- lead bismuth selenide Pb7Bi4Se13 in C2/m: HSE06 calculated VBM–CBM gap 1.04 eV; vs measured: band gap 0.29 eV (monoclinic)
- xenotime-type lutetium orthophosphate: B3LYP, Reuss's bound, as under hydrostatic pressure bulk modulus 142 GPa; vs measured: bulk modulus 184 GPa (powder, high-pressure X-ray diffraction)
- corundum-type vanadium trioxide in R-3c: PBEsol ΔHf -2.37 eV per atom; vs measured: formation enthalpy -1238 kJ/mol (298 K)
- barium zinc vanadium oxide Ba2ZnV2O8 in P2_1/c: vdW-DF3-opt2 average volume per atom 15.1 Å³ per atom; vs measured: volume 15.12 Å³/atom (diffraction)